Calculated properties

PET-OMat-S (machine-learned potential) gives NbTaP2 [P-6m2, #187] ((0001)-plane biaxial strain: +2.25%) a V/N of 17 Å^3/atom.
Experiment gives Al0.5Ga0.5N (alloy, P63mc) an electronic permittivity of 4.4 (film, in the basal plane, infrared ellipsometry). DFT (LDA) predicts that AlGaN2 [P3m1, #156] (-1.5% [11-20] uniaxial strain) has a softest optical mode frequency at q = 0 (negative if unstable) of 180.9 1/cm, an average ε∞ of 4.990 and a n∞ (orientational average) of 2.234.
Measurements on NiCrAs (P-62m) find a net moment of 0.37 μB/atom (at 4.2 K, from magnetisation, by an Arrott plot, on a polycrystal). DFT (PBE) gives NiCrAs [P-62m, #189] (shear strain of +6.75% between the [11-20] and [1-100] directions) a net magnetization of 0.9 μB per atom.
DFT (PBEsol) predicts that Ti2ZrPb3O9 [P4mm, #99] ((001)-plane biaxial strain: +1%) has a lattice strain perpendicular to the (001) planes of -1.667 %.